Computed values

Formula & Symmetry & System & Theory & Result & measured \\
\hline
RhZnF7 & Imma, no. 74 & - & DFT (r2SCAN) & computed E_g^dir 0.59 eV & - \\
Mn3CdS4 & P-43m, no. 215 & - & DFT (r2SCAN) & enthalpy of formation -1.03 eV atom⁻¹ & - \\
Hg7F13 & I4/mmm, no. 139 & - & DFT (r2SCAN) & net magnetization 0.00 μB per atom & - \\
CsMgCl3 & P63/mmc & - & hybrid DFT (HSE06) & computed bandgap energy 6.80 eV & band gap 8.5 eV \\
Pt3Ta & Pmmn, no. 59 & - & DFT-PBE & enthalpy of formation -0.72 eV atom⁻¹ & - \\
MnVAsO6 & P312 & - & r²SCAN+U & mass per unit volume 4.87 g/cm³; energy relative to competing phases 68 meV atom⁻¹ & - \\
EuBeSi & P63/mmc & - & DFT (r2SCAN) & largest atomic magnetic moment 6.73 Bohr magnetons; μ_0M_s 1.39 T; abs(P(E_F)) 93 %; energy advantage of parallel spin alignment over the best alternative arrangement 37 meV per magnetic atom & - \\
La4Co3O10 & I4/mmm & - & r²SCAN+U & abs(P(E_F)) 100 % & - \\
Bi2AuAg2Cs3 & C2/m, no. 12 & - & r²SCAN+rVV10 & enthalpy of formation -0.38 eV atom⁻¹ & - \\
CaTl2S2 & P-3m1, no. 164 & - & DFT (r2SCAN) & computed bandgap energy 1.58 eV & - \\
Mo9H11 & R-3m & - & DFT (r2SCAN) & net magnetization 0.00 μB per atom & - \\
silver gallium selenide & R-3m, no. 166 & - & DFT-PBE & V/N 20.8 A^3/atom & AgGaSe2 (I-42d): volume 24.26 Å³/atom (diffraction) \\
Li3BiSe3 & P63 & - & DFT-PBE & G 8 GPa; E-modulus 20 GPa & - \\
ZrTlF5 & P2_1/c, no. 14 & - & DFT (r2SCAN) & mass per unit volume 6.18 g/cm³; energy relative to competing phases -18 meV atom⁻¹; cohesive energy (E_coh) 5.23 eV atom⁻¹ & density 6.12 g/cm³ (single crystal) \\
KV2Se4 & P-1 & - & DFT-PBE & largest atomic magnetic moment 1.43 Bohr magnetons; μ_0M_s 0.00 T; energy advantage of parallel spin alignment over the best alternative arrangement 0.0 meV per magnetic atom & - \\
Al2BaSiTe6 & P1, no. 1 & - & DFT (r2SCAN) & net magnetization 0.00 μB per atom & - \\
HgCdSiTe4 & I-4 & - & hybrid DFT (HSE06) & computed E_g^dir 1.35 eV & - \\
YbF2 & Fm-3m & no spin & r²SCANh & V/N 14.2 A^3/atom & - \\
MoCrN2 & P6_3/mmc, no. 194 & - & DFT (r2SCAN) & largest atomic magnetic moment 1.79 Bohr magnetons; μ_0M_s 0.00 T; abs(P(E_F)) 0.0 %; energy advantage of parallel spin alignment over the best alternative arrangement -175 meV per magnetic atom & - \\
Fe2S & Cmcm, no. 63 & - & r²SCAN+rVV10 & largest atomic magnetic moment 3.12 Bohr magnetons; μ_0M_s 1.45 T; abs(P(E_F)) 9 %; energy advantage of parallel spin alignment over the best alternative arrangement 0.0 meV per magnetic atom & - \\
AlHfO2N & Pnma & - & hybrid DFT (HSE06) & enthalpy of formation -2.62 eV atom⁻¹ & - \\
Cs2CuInBr6 & Fm-3m & - & PBE0 & computed E_g^dir 1.40 eV; mass per unit volume 4.78 g/cm³ & - \\
LaLu4S5 & I4/mmm & no spin & DFT (r2SCAN) & mass per unit volume 8.04 g/cm³; cohesive energy (E_coh) 5.68 eV atom⁻¹; electronic DOS g(E_F) 0.45 per eV per atom & - \\
FeHfO3 & Cc & - & r²SCAN+U & V/N 11.8 A^3/atom & - \\
Si4As2O11 & Cm, no. 8 & - & r²SCAN+rVV10 & mass per unit volume 2.75 g/cm³; cohesive energy (E_coh) 5.81 eV atom⁻¹ & - \\
ThTe2I2 & C2/m, no. 12 & - & r²SCAN+rVV10 & mass per unit volume 6.10 g/cm³; energy relative to competing phases -10 meV atom⁻¹ & - \\
GaTaTiC & R3m, no. 160 & - & DFT (r2SCAN) & V/N 13.9 A^3/atom & - \\
Zn2MgGd & Fm-3m, no. 225 & - & DFT (r2SCAN) & V/N 19.9 A^3/atom & - \\
ZrNiF6 & R-3, no. 148 & - & r²SCAN+U & mass per unit volume 3.82 g/cm³ & - \\
Ga4Ti2La & I4/mmm, no. 139 & - & DFT (r2SCAN) & V/N 18.8 A^3/atom & - \\
LiNi2Be & Fm-3m & - & DFT (r2SCAN) & net magnetization 0.00 μB per atom & - \\
half-Heusler CuMgSb & - & - & DFT (r2SCAN) & V/N 19.7 A^3/atom & volume 19.55 Å³/atom (diffraction) \\